Simulation summary

| compound | symmetry | system | measured | functional | remark | result |
|---|---|---|---|---|---|---|
| cubic Co₂FeAl | Fm-3m | 300 K | - | r2SCAN | - | frequency at which the normalised accumulated lattice thermal conductivity reaches 50% 160 1/cm; frequency at which the normalised accumulated lattice thermal conductivity reaches 90% 232 1/cm |
| Ba2PbB6O12 | R-3c | - | - | r2SCAN | without LO-TO splitting | top zone-centre optical mode 1526 1/cm |
| LaSi3N5 | P212121 | holes | - | HSE06 + SOC | - | thermoelectric power (TEP) at 900 K with doping of 1e+18 per cubic centimetre 774 μV K⁻¹; thermoelectric power (TEP) at 900 K with doping of 1e+19 per cubic centimetre 576 μV K⁻¹; thermoelectric power (TEP) at 900 K with doping of 1e+20 per cubic centimetre 378 μV K⁻¹; thermoelectric power (TEP) at 900 K with doping of 1e+21 per cubic centimetre 183 μV K⁻¹ |
| RbDyS2 | R-3m | at 300 K | - | r²SCAN+rVV10 | - | grain-interior phonon thermal conductivity parallel to a at 100 nm grain size 4.0 W m-1 K-1; phonon thermal conductivity in the b direction inside one 100 nm grain 4.0 W m-1 K-1; intragrain lattice thermal conductivity along c for a grain size of 100 nm 1.9 W m-1 K-1 |
| orthorhombic lanthanum orthotellurate | P2₁2₁2₁ | 600 K | - | r2SCAN | - | grain-interior phonon thermal conductivity parallel to a at 100 nm grain size 1.5 W m-1 K-1; phonon thermal conductivity in the b direction inside one 100 nm grain 1.4 W m-1 K-1; intragrain lattice thermal conductivity along c for a grain size of 100 nm 1.4 W m-1 K-1 |
| orthorhombic NbTe₃ | Cmcm | - | - | r2SCAN | - | electron-phonon resistivity at 300 K 60 micro-ohm cm |
| C5H9N2NaO6 | P-1 | - | - | r²SCAN+rVV10 | - | first moment of the normalized sodium partial phonon density of states 186 1/cm; first moment of the normalized carbon partial phonon density of states 878 1/cm; first moment of the normalized oxygen partial phonon density of states 412 1/cm; first moment of the normalized nitrogen partial phonon density of states 800 1/cm; first moment of the normalized hydrogen partial phonon density of states 1680 1/cm |
| hexagonal GST124 | - | - | Debye temperature = 164 K (trigonal layered septuple-layer structure with Ge/Sb site disorder, single crystal, calorimetric, low-temperature heat capacity fit) | r²SCAN+rVV10 | - | upper limit of the phonon spectrum 174 1/cm; arithmetic mean of the phonon frequencies 90 1/cm; Debye temperature from the first moment of the phonon density of states 173 K; maximum phonon gap 0 1/cm; zero-point vibrational energy (ZPVE) 16.8 meV atom⁻¹; specific heat at constant volume at 298 K 0.208 J g⁻¹ K⁻¹ |